DFT results

Task: estimate the HSE12 result for In5PBi4 [I-4] (at 3 GPa).
Answer: computed band gap 0.0 eV

Q: What does MACE-MPA-0 (machine-learned potential) give for Sc2Co3Ga [R-3m]?
A: The bulk modulus is 124 GPa.

Task: estimate the PBEsol result for NaNbO3 (sodium niobate) [P4mm] (+1.8% shear strain between [001] and [110]).
Answer: computed band gap 1.9 eV
In experiments on NaNbO3 (Pbcm), the optical gap is 3.5 eV (at an unstated temperature, by electron energy-loss spectroscopy, on a polycrystal).

Q: What does PBEsol give for V5CrFe4 [P4/mmm]?
A: The density of states within about 0.2 eV of the Fermi level is 1.123 states/eV per atom, the spin polarisation near the Fermi level is 53.65 %, the largest spin moment on one atom is 0.911 μB, the magnetocrystalline anisotropy (positive for an easy axis) is -0.001 meV/atom, the magnetocrystalline anisotropy per volume (positive for an easy axis) is -0.007 MJ/m³ and the orbital moment of the most magnetic element is 0.011 μB.